Calculated properties

According to PBEsol, VSnO<sub>4</sub> (Cmmm) (at 3 GPa) has a mean atomic volume of 11 Å³ per atom.
According to MACE-MPA-0 (machine-learned potential), GeSiN2O (P21) (+2% biaxial strain in the (100) plane) has a mean atomic volume of 14 Å³ per atom.
According to PW91, zinc-blende CdTe (F-43m) has a mean atomic volume of 36 Å³ per atom. When CdTe (F-43m) is measured, the volume is 34.01 Å³/atom (diffraction).
According to PBEsol, ScInAlN<sub>3</sub> (P4mm) has a mean atomic volume of 11 Å³ per atom.